DFT results

Q: What does PBE give for a sheet of WMoSe4 (+1.5% biaxial strain in its plane)?
A: The computed E$_{g}$ (direct) is 1.472 eV.

Task: estimate the HSE06@PBE result for CdSn$_{2}$ZnO$_{4}$ (I4mm).
Answer: computed E$_{g}$ (direct) 1.509 eV

Q: What does PBEsol give for Ga$_{2}$InN$_{3}$ (I4/mmm)?
A: The computed E$_{g}$ (direct) is 1.478 eV.

Task: estimate the HSE06@PBE result for Na$_{3}$SrYSe$_{4}$ (P-43m) (in the Na$_{3}$CaYSe$_{4}$ lattice).
Answer: computed E$_{g}$ (direct) 3.545 eV

Q: What does GW (G₀W₀@PBE) give for YSc$_{2}$InN$_{4}$ (Pmm2) ((001)-plane biaxial strain: +2.4%)?
A: The computed E$_{g}$ (direct) is 1.401 eV.

Q: What does vdW-DF-cx give for AlYO3 (P3m1) (at 4 GPa)?
A: The computed E$_{g}$ (direct) is 3.277 eV.

Q: What does r2SCAN+D3(BJ) give for rhombohedral CsGeBr3 (R3m) (+0.75% shear strain between [0001] and [11-20])?
A: The computed E$_{g}$ (direct) is 0.703 eV.

In experiments on unstrained InGaZnO4 (R-3m), the band gap is 3.27 eV (powder, optical gap).
Q: What does PBE0 give for InGaZnO$_{4}$ (R3m) (-4.5% strain along [0001], no Poisson relaxation)?
A: The computed E$_{g}$ (direct) is 4.154 eV.

Measurements on unstrained LiGaO2 (Pna21) find a band gap of 5.6 eV (powder, optical band gap).
Task: estimate the HSE06@PBE result for LiGaO$_{2}$ (P4/mmm) (+1.6% [001] uniaxial strain).
Answer: computed E$_{g}$ (direct) 3.010 eV

When YNbO4 (C2/c) is measured, the optical gap is 4.4 eV (at an unstated temperature, from Tauc plots of transmittance, on a single crystal).
Q: What does HSE06 give for YNbO$_{4}$ (P2$_{1}$) (at p = 6 GPa)?
A: The computed E$_{g}$ (direct) is 3.987 eV.

When unstrained SiC (cubic, F-43m) is measured, the smallest direct gap is 6.0 eV (300 K).
Q: What does r2SCAN give for 19H-SiC ((10-10)-plane biaxial strain: +0.5%)?
A: The computed E$_{g}$ (direct) is 3.521 eV.

Task: estimate the HSE06@PBE result for Na$_{3}$AsS$_{4}$ (P-42$_{1}$c) ((100)-plane biaxial strain: +1.2%).
Answer: computed E$_{g}$ (direct) 2.555 eV

Task: estimate the HSE06 result for Sn$_{3}$SiGe$_{2}$O$_{12}$ (P2).
Answer: computed E$_{g}$ (direct) 4.028 eV

Q: What does HSE06 give for a nanosheet of Bi$_{3}$GaSe$_{3}$Te$_{3}$ (in the Bi$_{3}$SbSe$_{3}$Te$_{3}$ lattice)?
A: The computed E$_{g}$ (direct) is 1.399 eV.

Q: What does HSE06@PBE give for SrCaHf$_{2}$O$_{6}$ (Fm-3m)?
A: The computed E$_{g}$ (direct) is 5.585 eV.

Measurements on MgZnO2 (alloy, P63mc) find a band gap of 4.5 eV (film).
Task: estimate the PBEsol result for MgZnO$_{2}$ (R-3m).
Answer: computed E$_{g}$ (direct) 2.880 eV

Task: estimate the HSE06@PBE result for Ge3Si3N8 (P-6) (at 20 GPa).
Answer: computed E$_{g}$ (direct) 5.336 eV

Q: What does GLLB-SC give for HfF$_{2}$I$_{2}$ (Cmmm) (+1.6% [100] uniaxial strain)?
A: The computed E$_{g}$ (direct) is 3.256 eV.

Q: What does PBE0@PBE give for Cd$_{6}$S$_{3}$Se$_{2}$Te (Cm)?
A: The computed E$_{g}$ (direct) is 2.004 eV.

Task: estimate the PBE result for tetragonal perovskite PbTiO$_{3}$ (-3% [100] uniaxial strain).
Answer: computed E$_{g}$ (direct) 2.678 eV

Task: estimate the PBE result for BaCaTiO$_{4}$ (I4mm).
Answer: computed E$_{g}$ (direct) 2.083 eV

Task: estimate the PBE result for HgZnS$_{2}$ (P3m1).
Answer: computed E$_{g}$ (direct) 0.495 eV

Q: What does LAK give for GeSi$_{2}$C$_{3}$ (P3m1)?
A: The computed E$_{g}$ (direct) is 3.392 eV.

Q: What does mBJ give for Zn2PbO4 (Fd-3m)?
A: The computed E$_{g}$ (direct) is 0.702 eV.

Measurements on ZrO2 (monoclinic, P21/c) find a smallest direct gap of 5.3 eV (electron energy loss spectroscopy).
Q: What does PBE0@PBE give for ZrO2 (C2/m)?
A: The computed E$_{g}$ (direct) is 7.392 eV.

Task: estimate the r2SCAN result for Ba$_{2}$ZrTiO$_{6}$ (P4/mmm) (-1% [001] uniaxial strain).
Answer: computed E$_{g}$ (direct) 2.824 eV

Q: What does PBE0 give for Al4P2AsSb (P-42m)?
A: The computed E$_{g}$ (direct) is 1.830 eV.

Q: What does r2SCAN give for ZrGeSi$_{2}$O$_{8}$ (C2/m) ((001)-plane biaxial strain: +0.8%)?
A: The computed E$_{g}$ (direct) is 3.563 eV.

Experimentally, unstrained CuBiSeCl2 (Pnma) has a band gap of 1.33 eV (powder, 300 K, diffuse reflectance).
Q: What does rev-vdW-DF2 give for CuBiSeCl2 (Cmcm) (+0.8% biaxial strain in the (001) plane)?
A: The computed E$_{g}$ (direct) is 0.715 eV.

Q: What does PBE0 give for ZnSiN$_{2}$ (R3m)?
A: The computed E$_{g}$ (direct) is 2.736 eV.

Task: estimate the WC result for GaSc$_{3}$N$_{4}$ (Pmm2).
Answer: computed E$_{g}$ (direct) 1.349 eV

Q: What does HSE06 give for Na2PtO2 (Immm)?
A: The computed E$_{g}$ (direct) is 3.295 eV.